First-principles data

Calculations on anatase TiO2 (I41/amd) with RPBE (remark: without LO-TO splitting) yield a highest optical phonon frequency at Γ of 588 cm⁻¹. Measurements on it find a highest zone-centre phonon of 639 cm⁻¹ (anatase, powder, Raman). Calculations on In$_3$Ag$_3$Al$_2$ (P-6m2, #187) (on the lattice of Mg2Ag3In3) with PBE yield a N(E) within ~0.2 eV of E$_F$ of 0.422 states/eV per atom. With PBE+U, we obtain for MnWO4 (P2/c) (spins ferromagnetic) a total magnetic moment per atom of 0.83 μ_B/atom. Calculations on Nb$_2$SrBaO$_6$ (Fm-3m, #225) with PBE yield a cell volume per atom of 13.7 Å3/atom. With PET-OMAD-S (machine-learned potential), we obtain for GaScYN$_3$ (P3m1, #156) a C$_{44}$ of 71.56 GPa, a Voigt-Reuss-Hill Poisson ratio ν$_{VRH}$ of 0.330, a v$_L$ (polycrystal) of 6.932 km s⁻¹, a polycrystalline shear wave velocity of 3.495 km s⁻¹ and a Debye characteristic temperature from elastic data of 515.8 K. With MACE-MPA-0 (machine-learned potential), we obtain for Tl$_2$Eu (P6$_3$/mmc, #194) a formation enthalpy of -0.33 eV atom⁻¹. With MACE-MPA-0 (machine-learned potential), we obtain for ordered Ta$_{0.5}$Nb$_{0.5}$C (C2/m, #12) a bulk modulus B of 359 GPa. With GLLB-SC, we obtain for an ultrathin sheet of cadmium iodide (-2% biaxial strain in its plane) a reciprocal of the direction-averaged inverse hole effective mass of 0.740 m_e.